Within DFT (LDA), ZnCd2Hg3S3Te3 (Cm) is found to have a volume of 27.9 Å³ per atom.

Cd2ZnS3 (I-4m2) was studied in DFT-PBE, where its volume equals 23.8 Å³ per atom.

Within r2SCAN+D3(BJ)-ATM, hexagonal InN is found to have a volume of 15.5 Å³ per atom. As measured, it has a volume of 15.39 Å³/atom (diffraction).

Within DFT (r2SCAN), TiIrSi2 (Pmc21) is found to have a volume of 14.1 Å³ per atom.

Within PET-MAD-S 1.6 (machine-learned potential), Al2GaBAs4 (P-42m) is found to have a volume of 20.3 Å³ per atom.

Cu2In2SSe3 (C2) was studied in DFT-PBE, where its volume equals 24.5 Å³ per atom.

Within PET-MAD-S 1.6 (machine-learned potential), Ga2PN (P-4m2) is found to have a volume of 15.5 Å³ per atom.

SnSiO4 (P21) was studied in BLYP (remark: doubtful: it relaxed to a cell whose proportions differ from the given one's by over 8%), where its volume equals 15.9 Å³ per atom.

Within DFT-PBE, zincblende BAs is found to have a volume of 13.9 Å³ per atom. As measured, it has a volume of 13.63 Å³/atom (diffraction).

fluorite CaF2 was studied in DFT (r2SCAN), where its volume equals 13.4 Å³ per atom. Experimentally, CaF2 (Fm-3m) has a volume of 13.50 Å³/atom (100 K, diffraction).

Within DFT-PBEsol, NiPdMn2 (I4/mmm) (remark: not the ground state) is found to have a volume of 13.2 Å³ per atom.

In2Ga2As3Sb (Pmm2) was studied in DFT-PBEsol, where its volume equals 26.9 Å³ per atom.

AlGaP2 (P-4m2) was studied in PET-MAD-S 1.6 (machine-learned potential), where its volume equals 20.4 Å³ per atom.

Sn2PbO4 (P42/mbc) was studied in DFT-PBEsol, where its volume equals 17.7 Å³ per atom.

Within MACE-MPA-0+D3(BJ) (machine-learned potential), SnSi2O6 (C2) is found to have a volume of 14.1 Å³ per atom.

Within LDA+U, MgVF5 (C2/c) is found to have a volume of 12.0 Å³ per atom.

Within DFT-PBE, tetragonal LaC2 (I4/mmm) is found to have a volume of 17.1 Å³ per atom. In the lab, LaC2 (I4/mmm) shows a volume of 16.95 Å³/atom (diffraction).

Janus PtSSe (P3m1) was studied in DFT (LDA), where its volume equals 17.9 Å³ per atom.

Bi4Sb2Te9 (C2/m) was studied in MACE-MPA-0+D3(BJ) (machine-learned potential), where its volume equals 33.2 Å³ per atom.

Within DFT-PBE, Si4SnGe3 (P21/m) is found to have a volume of 23.5 Å³ per atom.

HfPdSi (Pnma) was studied in PET-OMat-S (machine-learned potential), where its volume equals 16.3 Å³ per atom. Experiment gives it a volume of 16.05 Å³/atom (diffraction).

TaTiSi2 (Cmmm) was studied in PET-OMat-S (machine-learned potential), where its volume equals 15.4 Å³ per atom.

YCo4Ni (Cmmm) was studied in DFT-PBEsol, where its volume equals 13.1 Å³ per atom.

TaWGe2Si2 (C2/m) was studied in MACE-MPA-0 (machine-learned potential), where its volume equals 14.9 Å³ per atom.